DFT results

## Ca2NiAg [C2/m]
r2SCAN results
ΔEf: -0.19 eV/atom

## orthorhombic Ag₃Ge₃Sc₂ [Amm2]
PET-MAD, harmonic, on a structure that the potential relaxed and DFT didn't results
wavenumber of the lowest-lying q = 0 optical phonon computed with an ML potential (negative for an unstable mode): 7 cm^-1
maximum phonon frequency at Γ from a machine-learned interatomic potential (no NAC): 255 cm^-1
lowest phonon frequency at cell-doubling wavevectors from a machine-learning potential (negative if imaginary): 4 cm^-1
frequency of the most unstable phonon mode with a machine-learned interatomic potential (negative, or 0 if all modes are stable): 0 cm^-1
maximum phonon frequency (machine-learning potential): 255 cm^-1
⟨ωph⟩ (ML potential): 139 cm^-1

## Mg5B2 [C2/c]
r2SCAN results
net spin moment: 0.00 μB per atom

## YCuNiS4 [P-1]
r2SCAN+rVV10 results
mass density: 4.21 g cm⁻³
signed distance to the hull of all other phases (positive above): 105 meV per atom
cohesive energy Ec: 4.70 eV/atom
electronic density of states at the Fermi level N(EF): 0.19 per eV per atom

## HoCCl6 [P-1]
r2SCAN+rVV10 results
ΔEf: -1.48 eV/atom

## tetragonal Bi₅MoZr₁₀ [I422]
r2SCAN results
K0: 108 GPa

## orthorhombic ordered Sn₀.₅Si₀.₅O₂ [Pbcn]
r2SCAN+rVV10 results
volume: 9.7 Å³ per atom

## monoclinic Mo₂O₇Si [P2₁/m]
r2SCAN+rVV10 results
net spin moment: 0.00 μB per atom

## orthorhombic Ca₃MnN₃ [Cmcm], double counting: following, bands: pbesol, kelvin: 600
PBEsol+DMFT at 600 K, paramagnetic results
DMFT gap in the paramagnetic phase: 0.3 eV
long-lived local magnetic moment (DMFT): 2.02 Bohr magnetons
DMFT local moment μ_loc (instantaneous): 2.47 Bohr magnetons

## InGaGeTe [Pmma]
r2SCAN+rVV10 results
net spin moment: 0.00 μB per atom

## monoclinic MgO₆PdV₂ [C2/m]
r2SCAN+U results
remark: the magnetic order is undecided
net spin moment: 0.03 μB per atom

## orthorhombic FeGeSiY [Cmcm], (170)-oriented surface
r2SCAN results
surface energy σ: 1.13 J m-2

## cubic GeH₆K₂ [Fm3̄m]
r2SCAN results
mass density: 2.15 g cm⁻³
signed distance to the hull of all other phases (positive above): 86 meV per atom
cohesive energy Ec: 2.26 eV/atom

## monoclinic AuF₆Ni₂ [P2₁/c]
r2SCAN+U results
maximum altermagnetic spin splitting: 0.14 eV
average altermagnetic spin splitting: 0.037 eV
energy of the lowest non-altermagnetic order relative to the lowest altermagnetic order: 1.9 meV per magnetic atom

## VCr3B8 [R-3m]
r2SCAN results
net spin moment: 0.00 μB per atom

## CuTa2O6 [P21/c]
r2SCAN results
rigidity modulus: 79 GPa
Young's modulus E: 208 GPa

## CsCl-type RhZn
r2SCAN results
net spin moment: 0.00 μB per atom

## NaBaHgSb [P4/nmm], (101) surface
r2SCAN results
surface energy σ: 0.36 J m-2

## russellite Bi₂O₆W
G0W0 with spin-orbit coupling results
theoretical energy gap: 3.75 eV

## monoclinic BiNbO₄ [C2/c]
r2SCAN results
volume: 13.2 Å³ per atom
experimental value: BiNbO4 (P-1): volume = 13.55 Å³/atom (diffraction)

## monoclinic FeO₆RuSr₂ [C2/m], (312̄)-oriented surface
r2SCAN results
surface energy σ: 1.25 J m-2

## cubic BiIrZr [F4̄3m]
derived from the RPA on a second structure type (on r2SCAN's orbitals) results
absolute value of ΔE_RPA relative to the ZrBeSi structure type: 415 meV per atom

## trigonal AlIn₂ [P3̄]
r2SCAN results
mass density: 6.22 g cm⁻³
cohesive energy Ec: 2.78 eV/atom
electronic density of states at the Fermi level N(EF): 0.41 per eV per atom

## monoclinic Al₂HfS₅ [C2/m]
r2SCAN+rVV10 results
mass density: 3.98 g cm⁻³
signed distance to the hull of all other phases (positive above): 37 meV per atom
cohesive energy Ec: 5.12 eV/atom

## cubic FNSn₂Sr₆ [Fm3̄m]
r2SCAN+rVV10 results
volume: 28.0 Å³ per atom

## monoclinic BiO₆V₃ [P2₁/c]
r2SCAN+U+rVV10 results
volume: 11.3 Å³ per atom

## orthorhombic CoF₇Mo [Imma]
HSE06+D3 results
net spin moment: 0.00 μB per atom

## cubic O₅V₂ [F4̄3m]
r2SCAN+rVV10 results
mass density: 3.22 g cm⁻³
cohesive energy Ec: 5.66 eV/atom
experimental value: O5V2 (Pmmn): cohesive energy = 5.6292 eV per atom (0 K); O5V2 (α, Pmmn): density = 3.4 g/cm³

## orthorhombic BiFr₅H₂ [Ibam]
r2SCAN+rVV10 results
rigidity modulus: 5 GPa
Young's modulus E: 12 GPa

## orthorhombic O₈P₂V₃ [Cmce]
r2SCAN+U results
K0: 151 GPa

## tetragonal FNO₂Zn₄ [I4̄]
AFQMC on cohesion (with the RPA's size correction) results
auxiliary-field QMC cohesive energy E_coh: 3.42 eV/atom
fraction of the cohesive energy due to electron correlation: 43 %

## LiMgH3 [R3c]
r2SCAN results
K0: 41 GPa